Calculated properties

K2MnO4 (Pnma)
functional: r²SCAN
calculated Eg: 0.00 eV

orthorhombic O4 Sr1 Y2 (#62)
functional: HSE06
calculated Eg: 5.33 eV
measured: band gap 6.1 eV (vacuum-ultraviolet reflectance)

Sc2Sn2O7 (P21/m)
functional: HSE06
calculated Eg: 3.08 eV

trigonal Ba1 Ce1 I6 (#163)
functional: HSE06
calculated Eg: 1.84 eV